Computed values

Ca<sub>2</sub>SnO<sub>4</sub> [Pbam] by HSE06 -> volume per atom 13.0 Å³/atom [lab value: volume 13.02 Å³/atom (diffraction)]
BaRaPb2F8 [P4/mmm] by PBEsol -> volume per atom 18.6 Å³/atom
HgCaC<sub>4</sub>N<sub>4</sub>S<sub>4</sub> [I-4] by r²SCAN (remark: doubtful: two programs disagree under PBEsol) -> volume per atom 20.2 Å³/atom
TiAu<sub>4</sub> [I4/m] by PET-OMat-S (machine-learned potential) -> volume per atom 17.3 Å³/atom
ordered Ga<sub>2</sub>Te<sub>1.5</sub>Se<sub>1.5</sub> [P1] by CHGNet 0.3.0+D3(BJ) (machine-learned potential) -> volume per atom 26.3 Å³/atom
TiNbC<sub>2</sub> [R-3m] by PET-OMat-S (machine-learned potential) -> volume per atom 10.8 Å³/atom
AlSBr [P3m1] by PET-OMat-S+D3(BJ) (machine-learned potential) -> volume per atom 21.8 Å³/atom
1T-VS<sub>2</sub> by rVV10 -> volume per atom 17.7 Å³/atom
ordered KAgSe<sub>0.5</sub>Te<sub>0.5</sub> [P-6m2] by PBEsol -> volume per atom 28.8 Å³/atom
CrCu<sub>3</sub>Te<sub>4</sub> [P-43m] by PBEsol -> volume per atom 24.5 Å³/atom
wurtzite AlN [P63mc], -2.25% biaxial strain in the (11-20) plane by r²SCAN -> volume per atom 10.1 Å³/atom [lab value: unstrained AlN (P63mc): volume 10.43 Å³/atom (diffraction)]
BaAg2Zn [R-3m] by r²SCAN -> volume per atom 26.4 Å³/atom
In<sub>4</sub>PNSb<sub>2</sub> [Amm2] by r2SCAN+SOC -> volume per atom 27.0 Å³/atom
La<sub>2</sub>Y<sub>2</sub>Ge<sub>2</sub>O [I4/mmm] by PBEsol -> volume per atom 23.6 Å³/atom
V<sub>4</sub>Fe<sub>3</sub>W [Im-3m] by OFR2 -> volume per atom 12.4 Å³/atom
ordered Si<sub>0.5</sub>Ge<sub>0.25</sub>Sn<sub>0.25</sub> [P3m1], -1% biaxial strain in the (10-10) plane by GFN1-xTB (tight binding) -> volume per atom 24.3 Å³/atom
CaAg2Zn2 [I4/mmm] by LDA -> volume per atom 18.7 Å³/atom
N [P6<sub>3</sub>/mmc] by rev-vdW-DF2 (remark: doubtful: two programs disagree under rev-vdW-DF2) -> volume per atom 22.6 Å³/atom
Au<sub>3</sub>CoNi<sub>2</sub>O<sub>6</sub> [C2/m] by r²SCAN (remark: not the ground state) -> volume per atom 11.3 Å³/atom
BaSr<sub>2</sub>Cu<sub>6</sub>Al<sub>3</sub> [C2/m] by r2SCAN+D3(BJ)-ATM -> volume per atom 21.4 Å³/atom
WAl<sub>3</sub> [P4/mmm] by PET-OMat-S (machine-learned potential) -> volume per atom 16.0 Å³/atom
MgGeSe<sub>2</sub> [P6<sub>3</sub>mc] by rVV10 -> volume per atom 26.9 Å³/atom
Ra<sub>4</sub>AsP<sub>3</sub>H<sub>4</sub> [R3m] by TM -> volume per atom 26.6 Å³/atom
ordered Zr<sub>3</sub>Mo<sub>0.5</sub>W<sub>1.5</sub> [Amm2] by PET-MAD-S 1.6 (machine-learned potential) -> volume per atom 19.9 Å³/atom